| formula | symmetry | system | experiment | method | remark | EA [eV] |
|---|---|---|---|---|---|---|
| orthorhombic GaAl4P3As2(100) slab | Imm2 | 5.9 Å film | - | GGA-PBE | - | 5.0 |
| trigonal InAl2P3(11-20) slab | P3m1 | 4.0 Å film | - | DFT-LDA | - | 3.9 |
| monoclinic Hf2N2O(100) slab | C2/m | 17.8 Å film | - | optB88-vdW | - | 2.9 |
| α-SnS(010) slab | - | 8.1 Å film | SnS (Pnma): electron affinity 3.65 eV (single crystal, 300 K, XPS and IPES) | HSE06@PBE | - | 3.9 |
| GeSb2Se2Te2 | R3m | sheet, 2 layers | - | HSE | doubtful: the step to a band edge, which was taken from another method's bands, may not hold here | 5.1 |
| rhombohedral GaAlO3(0001) slab | R-3 | 13.3 Å film | - | GGA-PBEsol | - | 2.9 |
| hexagonal Na3Sb(0001) slab | P63/mmc | 18.9 Å film | Na3Sb (P63/mmc): electron affinity 2.1 eV | GGA-PBE | - | 2.3 |
| trigonal In3As2Sb(11-20) slab | P3m1 | 6.6 Å film | - | GGA-PBEsol | - | 4.5 |
| B1 RbCl(001) slab | - | 13.4 Å film | RbCl (Fm-3m): electron affinity 0.5 eV (film, photoelectric yield with synchrotron radiation) | HSE06@PBE | - | 1.0 |
| trigonal Ga3PAsSb(11-20) slab | P3m1 | 8.1 Å film | - | GGA-PBE | - | 3.8 |
| trigonal Hf3Se5S | P31m | 2D sheet, 2 layers | - | PBE0@PBE | - | 4.3 |
| monoclinic SiGe(001) slab | C2/c | 5.6 Å film, hydrogen-capped | - | GGA-PBEsol | - | 3.2 |
| trigonal KTlCl2(10-10) slab | P-3m1 | 15.0 Å film | - | DFT-LDA | - | 2.9 |
| wurtzite GaSb(10-10) slab | - | 11.4 Å film | GaSb (zincblende, F-43m): electron affinity 4.03 eV (298 K) | revPBE | - | 3.7 |
| orthorhombic CuBiTeSe(010) slab | Pmc21 | 4.4 Å film | - | PW91 | - | 3.8 |
| tetragonal SbOBr | P4/nmm | 2D sheet, 1 layer | - | r2SCAN+rVV10 | - | 5.0 |
| tetragonal ScAlN2(110) slab | P4/mmm | 8.6 Å film | - | HSE | - | 1.7 |
| tetragonal LiScO2(001) slab | P41212 | 6.6 Å film | - | r²SCAN | - | 1.3 |
| orthorhombic W2SSe3 | Pmc21 | 2D sheet, 2 layers | - | HSE06@PBE | doubtful | 3.8 |
| MoSeTe | P63mc | sheet, 1 layer | - | DFT-LDA | doubtful | 4.2 |
| rhombohedral In4GaP5(11-20) slab | R3m | 4.1 Å film | - | r²SCAN | - | 3.5 |
| Y2Se3 | - | 2D sheet | - | GGA-PBE | - | 4.6 |
| rock-salt CsI(001) slab | - | 15.3 Å film | CsI (Pm-3m): electron affinity 0.1 eV | HSE06@PBE | - | 1.3 |
| orthorhombic In2AlP2As(010) slab | Imm2 | 12.4 Å film | - | GGA-PBE | - | 4.0 |
| monoclinic In3TeSeS | Cm | 2D sheet, 3 layers | - | PBE+D3(BJ) | doubtful | 4.5 |
| rhombohedral Li2AuAlAs2(11-20) slab | R3m | 8.5 Å film | - | r2SCAN+D3(BJ) | - | 3.4 |
| rutile HfO2(001) slab | - | 8.0 Å film | HfO2 (phase not stated): electron affinity 2.7 eV | GGA-PBEsol | - | 2.0 |
| LaCuOS | P-6m2 | (11-20) surface, 6.0 Å film | - | HSE | - | 1.6 |
| monoclinic AlBN2(010) slab | Cm | 4.0 Å film | - | r²SCAN | - | 3.4 |
| orthorhombic SrCu2O3(100) slab | Cmmm | 3.9 Å film | - | GGA-PBEsol | - | 4.5 |
| monoclinic Te2GeO6(010) slab | P21/c | 10.3 Å film | - | GGA-PBEsol | - | 4.3 |
| monoclinic WMoSe4 | C2/m | 2D sheet, 3 layers | - | PBE+D3(BJ) | - | 3.9 |